Computed values

HSEsol predicts that rhombohedral GeTe has an isotropic shear modulus of 32.8 GPa, an isotropic Young's modulus of 78.1 GPa, an isotropic Poisson's ratio of 0.189, an elastic constant C11 of 107 GPa, an elastic constant C12 of 20.1 GPa and an elastic constant C13 of 24.0 GPa. In the lab, it shows a shear modulus of 23.4 GPa (ultrasonic pulse-echo time of flight), a Young's modulus of 50.9 GPa (resonant ultrasound spectroscopy at room temperature) and a Poisson's ratio of 0.25 (rhombohedral, ceramic, 300 K, derived from ultrasonic sound velocities).